- CuCo2O4 (R3m), +3% uniaxial strain along [0001]: MACE-MPA-0 (machine-learned potential) average volume per atom 10.1 A^3/atom
- rock-salt nickelous oxide: rigid-ion Morse (force field) (remark: not the ground state) speed of sound (longitudinal, polycrystalline) 7.208 km/s, polycrystalline transverse sound velocity 4.161 km/s, elastic Debye temperature θ_D 656.5 K; vs measured: longitudinal speed of sound = 6.58 km/s (298 K), transverse speed of sound = 3.68 km/s (293 K), Debye temperature = 595 K (single crystal, calorimetric, low-temperature specific heat)
- calcium indium carbide CaIn2C2 (P2/m), on the lattice of CaGa2C2: r²SCAN average DOS within approximately ±0.2 eV of the Fermi level 0.309 states/eV per atom
- wurtzite gallium mononitride (P63mc), at 7.5 GPa: GGA-PBE lattice parameter along the a axis 3.176 Å, c 5.174 Å, ρ 6.152 g/cc, average nearest-neighbour interatomic distance 1.942 Å, shortest N–neighbor distance in the first coordination shell 1.942 Å, distance from N to its farthest first-shell neighbor 1.949 Å; vs measured: GaN (P63mc) at ambient pressure: a = 3.19, c = 5.189 Å; GaN (hexagonal, P63mc) at ambient pressure: density = 6.1 g/cm³ (293 K)